DFT results

At the GGA-PBE level, FeCo6Pt7 (space group P4/mmm) (-0.5% biaxial strain in the (001) plane) shows a DOS near EF (about ±0.4 eV) of 1.115 states/eV per atom, a spin polarisation near the Fermi level of -58.86 %, a maximum atom-resolved spin moment of 2.970 Bohr magnetons, a strain energy of 0.681 meV atom⁻¹ and a direction-averaged in-plane stress σip (positive for tension) of -1.684 GPa.
According to WC, Cd2Hg5S7 (space group R3m) has an E_form of -0.38 eV atom⁻¹.
At the r²SCAN level, TiSiO4 (space group P21/c) shows a hole eff. mass (directional harmonic avg.) of 1.702 mₑ.
At the MACE-MPA-0 (machine-learned potential) level, eta-Sn4Au (space group Ccce) shows a volume per atom of 26.2 Å3/atom. Experimentally, Sn4Au (Aea2) has a volume of 24.84 Å³/atom (diffraction).
At the B3LYP level, ordered ZnTe0.5S0.5 (space group Cm) shows a calculated Eg (direct) of 2.750 eV.
According to GFN1-xTB (tight binding), HfZrTi2Se8 (space group Pmm2) has a calculated E_gap of 0.00 eV.
At the r²SCAN level, simple cubic Sn (initial structure: R-3m) shows a volume per atom of 28.6 Å3/atom. Experiment gives Sn (I41/amd) a volume of 27.05 Å³/atom (diffraction).
According to EAM (force field), Fe2Co3Pd3 (space group P-4m2) has a Voigt–Reuss–Hill shear modulus of 54.04 GPa, an E_VRH of 147.2 GPa, an elastic constant C11 of 212.3 GPa, an elastic constant C12 of 162.6 GPa, an elastic constant C13 of 157.9 GPa and an elastic constant C33 of 215.8 GPa.
At the r²SCAN level, Sb5Sn (space group R32) shows a DOS near EF (about ±0.2 eV) of 0.523 states/eV per atom.
At the HSE level, a freestanding sheet of ordered GeS0.5Se0.25Te0.25 shows a calculated E_gap of 1.31 eV.
According to GGA-PBE, ordered ZrGe0.5Si0.5O4 (space group I-4) (uniaxially strained by +1.6% along [100], zero transverse strain) has a strain energy of 2.868 meV atom⁻¹ and a σ (uniaxial, tension positive) of 5.975 GPa.
According to PBE+D3(BJ), P2Se3 (space group Pnma) has a conduction-band effective mass of 0.21 mₑ.
According to WC, BaPbHf2O6 (space group P4/mmm) has a volume per atom of 14.2 Å3/atom.
According to r²SCAN, bcc Ir (remark: doubtful) has a net magnetization of 0.77 μ_B/atom.
At the r²SCAN level, a freestanding sheet of ordered W0.5Mo0.5STe (+1% in-plane biaxial strain) shows a conduction-band effective mass of 0.43 mₑ.
According to GW (G₀W₀@PBE), HfSiO4 (space group F-43m) (-3.6% [111] uniaxial strain) has a calculated Eg (direct) of 7.048 eV.
According to GGA-PBEsol, Mn2Sc (space group P63/mmc) (with the lattice vectors of TaMn2) has a DOS near EF (about ±0.4 eV) of 1.078 states/eV per atom.
According to revTPSS, ScSi2TaO8 (space group I-4m2) has a conduction-band effective mass of 1.72 mₑ.
At the HSE06@PBE level, Ge2HfN4 (space group Pm) shows a calculated Eg (direct) of 2.935 eV.
According to GGA-PBEsol, SnNbBa2O6 (space group P4/mmm) has an E_form of -2.63 eV atom⁻¹.
According to GGA-PBE, Pb2SbI (space group P3m1) has a calculated Eg (direct) of 0.633 eV.
According to GGA-PBE, WTi3Si4 (space group Pmm2) (-0.5% biaxial strain in the (001) plane) has a volume per atom of 14.8 Å3/atom.
According to GGA-PBEsol, GaAg6Sb (space group Pmm2) (-0.75% [100] uniaxial strain) has a DOS near EF (about ±0.2 eV) of 0.284 states/eV per atom, a strain energy of 0.224 meV atom⁻¹ and a σ (uniaxial, tension positive) of -0.574 GPa.
According to GGA-PBE, ordered K0.5Na0.5Co2Se2 (space group C2/m) ((001) plane strained biaxially by -1.5%) has a DOS near EF (about ±0.2 eV) of 0.795 states/eV per atom, a spin polarisation near the Fermi level of 28.57 %, a maximum atom-resolved spin moment of 0.900 Bohr magnetons, a strain energy of 2.521 meV atom⁻¹ and a direction-averaged in-plane stress σip (positive for tension) of -1.315 GPa.